First-principles data

[AM05] Mg2SiGeBi4 (I-4), cell parameters taken from Mg2SiGeSb4: theoretical VBM–CBM gap = 0.00 eV
[HISS] LaYV2O8 (I-4), -2% (100) biaxial strain: theoretical VBM–CBM gap = 5.07 eV
[r²SCAN+rVV10] LaNiAgGa (R3m): theoretical VBM–CBM gap = 0.00 eV
[HISS] Co2ZnSi (Cmmm): theoretical VBM–CBM gap = 0.00 eV
[HSE06 hybrid DFT] Cd2Sn2S3Se (R3m), on the lattice of Pb2Sn2S3Se: theoretical VBM–CBM gap = 0.88 eV
[evGW0@r²SCAN] GeI2 (germanium diiodide) (P3m1): theoretical VBM–CBM gap = 2.97 eV [lab value: GeI2 (P-3m1): band gap = 2.59 eV (optical measurement)]
[B1WC] MgZnSe2 (P3m1), under uniaxial strain of -3% in the [0001] direction, other dimensions fixed: theoretical VBM–CBM gap = 2.62 eV
[HSE12s] FrRbS4 (C2/m): theoretical VBM–CBM gap = 0.00 eV
[HSE06+D3(BJ)] Ga2AlTe3 (C2/m): theoretical VBM–CBM gap = 1.90 eV
[HSE06 hybrid DFT] SiGe3 (R3m), (0001) in-plane biaxial strain of +3%, no out-of-plane cell relaxation: theoretical VBM–CBM gap = 0.48 eV
[HSE06 hybrid DFT] LaPtGeN (P4/nmm): theoretical VBM–CBM gap = 0.00 eV
[HSEsol] YLuV2O8 (I-4): theoretical VBM–CBM gap = 4.22 eV